orthorhombic tantalum zirconium vanadium nitride TaZrV2N4 (Pmm2)
functional: HSE
electronic density of states near the Fermi level (within about 0.2 eV): 0.378 states/eV per atom

YHOSe (P21/m)
functional: mTASK
remark: doubtful
harmonic average of the effective mass of holes over crystal directions: 0.906 m₀

trigonal intermetallic SrMgCd2Zn2 (P-3m1)
functional: HSE
remark: without LO-TO splitting
highest Γ-point phonon frequency: 181 cm-1

trigonal intermetallic Nb2Ru (P-3m1), at 8 gigapascals
functional: MS0
electronic density of states near the Fermi level (within about 0.2 eV): 0.416 states/eV per atom

AlB2-type zirconium diboride (P6/mmm), strained +6.75% in shear between [11-20] and [1-100]
functional: SOGGA
remark: without LO-TO splitting
highest Γ-point phonon frequency: 881 cm-1

monoclinic iridium tin telluride IrSnTe (P21/c), (001)-plane biaxial strain: -3%
functional: r²SCAN
mean in-plane stress (negative in compression): -8.863 GPa

monoclinic lithium thallium indium iodide Li2TlInI4 (P2/m)
functional: r²SCAN
ΔEf: -1.1 eV/atom

triclinic B6N2P2SbAs (P1)
functional: HSE
ΔEf: -0.1 eV/atom

Ba3Al3Ge2SbO14 (P321)
functional: r²SCAN
ΔEf: -2.7 eV/atom

full-Heusler FeCo2Ga, +0.75% [111] uniaxial strain
functional: HSE
volume: 12 Å³/atom
experiment: unstrained FeCo2Ga (Fm-3m): volume 11.80 Å³/atom (diffraction)

triclinic BeZnIBr3 (P1)
functional: r²SCAN+D3(BJ)
ΔEf: -1.1 eV/atom

Cd3Mg2STe4 (R3m)
functional: r²SCAN
volumetric mass density: 4.750 g cm⁻³
nearest-neighbor distance averaged over all atoms: 2.711 Å
length of lattice vector a: 4.517 Å
mean Mg-site bond distance (CN = 4): 2.737 Å

Sn2SSeTe2 (P3m1)
functional: BEEF-vdW
remark: doubtful: it relaxed to a cell whose proportions differ from the given one's by over 8%
volume: 30 Å³/atom

Ag2HgSiS3Te (Cm)
functional: r²SCAN
ΔEf: -0.3 eV/atom

1T-SnSe2 (P-3m1), at 2 GPa
functional: r²SCAN+D3(BJ)
length of lattice vector a: 3.795 Å
unit-cell parameter c: 5.961 Å
volumetric mass density: 6.180 g cm⁻³
nearest-neighbor distance averaged over all atoms: 2.697 Å
shortest bond length from Se to its first coordination sphere: 2.697 Å
largest Se–ligand distance in the first coordination shell: 2.697 Å
experiment: SnSe2 (CdI2-type layered, P-3m1) at ambient pressure: a = 3.83 Å (single crystal, HRTEM); SnSe2 (trigonal, P-3m1) at ambient pressure: density 6.01 g/cm³

cubic Ga4P3Sb (P-43m)
functional: PET-MAD-S 1.6 (machine-learned potential)
volume: 22 Å³/atom

tetragonal intermetallic W4Nb3 (I4/mmm)
functional: GGA-PBEsol
bulk modulus K: 260 GPa

monoclinic magnesium zinc cadmium oxide Mg2Zn2CdO5 (Cm)
functional: HSE
volume: 13 Å³/atom

monoclinic HfSnS2Se2 (Cm)
functional: GAM
remark: doubtful: it includes the strain energy of another functional's geometry
ΔEf: -0.5 eV/atom

tetragonal lanthanum tantalum silicide LaTaSi (P4/nmm)
functional: r²SCAN
volume: 23 Å³/atom

orthorhombic Pb4Ir2Pt2C3N (Fmmm)
functional: PET-OMat-S (machine-learned potential)
remark: without LO-TO splitting
highest Γ-point phonon frequency: 910 cm-1

NiCu3 (Pmmm)
functional: AM05
ΔEf: 0.0 eV/atom

tetragonal intermetallic Mg2NbPd3 (P4/mmm), (100)-plane biaxial strain: +1%
functional: r²SCAN
unit-cell parameter c: 11.01 Å
volumetric mass density: 7.995 g cm⁻³
nearest-neighbor distance averaged over all atoms: 2.762 Å
shortest bond length from Mg to its first coordination sphere: 2.741 Å
largest Mg–ligand distance in the first coordination shell: 2.973 Å
out-of-plane strain ε⊥ for the (100) orientation: -0.656 %

rhombohedral potassium rubidium erbium iodide K2RbErI6 (R3)
functional: SevenNet-l3i5 (machine-learned potential)
ΔEf: -1.6 eV/atom

CuNiGe3O8 (Cm)
functional: revPBE0
maximum phonon frequency at Γ (simulation cell): 755.1 cm-1
highest spin magnetic moment among all atomic sites: 1.750 Bohr magnetons
ΔH_mix relative to Ni2Ge3O8 (C2/m) and Cu2Ge3O8 (C2/m): 0.775 meV atom⁻¹

YLuV2Se8 (I-4), +0.75% biaxial strain in the (001) plane
functional: PET-MAD-S 1.6 (machine-learned potential)
remark: without LO-TO splitting
highest Γ-point phonon frequency: 339 cm-1

cubic intermetallic CdSn (Pm-3m), constrained to the InSn lattice
functional: r²SCAN+rVV10
electronic density of states near the Fermi level (within about 0.2 eV): 0.482 states/eV per atom
mean Fermi velocity ⟨vF⟩: 12.48 10⁵ m/s

tetragonal strontium platinum gallium germanide Sr2Pt2GaGe (P4mm)
functional: r²SCAN
remark: without LO-TO splitting
highest Γ-point phonon frequency: 174 cm-1

tetragonal Ge3Si2C (I-4m2), at 5 gigapascals
functional: N12-SX
remark: doubtful
calculated Eg: 0.3 eV

NaAgIn2S4 (I-4)
functional: DD-RSH-CAM
calculated lowest direct bandgap: 2.879 eV

trigonal Mo2C (dimolybdenum carbide) (P-3m1)
functional: r²SCAN
volume: 12 Å³/atom

orthorhombic niobium vanadium aluminum nitride Nb2VAlN2 (Imm2)
functional: HSE
remark: doubtful: the average over energy may be far from the value at the Fermi level itself, and can even change the other way
electronic density of states near the Fermi level (within about 0.2 eV): 0.409 states/eV per atom